KMgPO4 (Pna21) was studied in r2SCAN (remark: without LO-TO splitting), where its ω_max(Γ) equals 1140 cm^-1. Experimentally, NiO (Fm-3m) has a highest zone-centre phonon of 399 cm⁻¹ (at room temperature, by infrared reflectivity, on a single crystal). Within r²SCAN+U, rock salt NiO (remark: without LO-TO splitting) is found to have an ω_max(Γ) of 390 cm^-1. Within r²SCAN+U, Fe9O10 (P-1) (remark: without LO-TO splitting) is found to have an ω_max(Γ) of 547 cm^-1. Within r²SCAN+U, Ca2CrVO6 (P21/c) (remark: without LO-TO splitting) is found to have an ω_max(Γ) of 777 cm^-1. Within r²SCANh, UWO6 (R-3) (remark: without LO-TO splitting) is found to have an ω_max(Γ) of 981 cm^-1. Within r²SCANh, rhombohedral LaGaO3 (remark: without LO-TO splitting) is found to have an ω_max(Γ) of 734 cm^-1.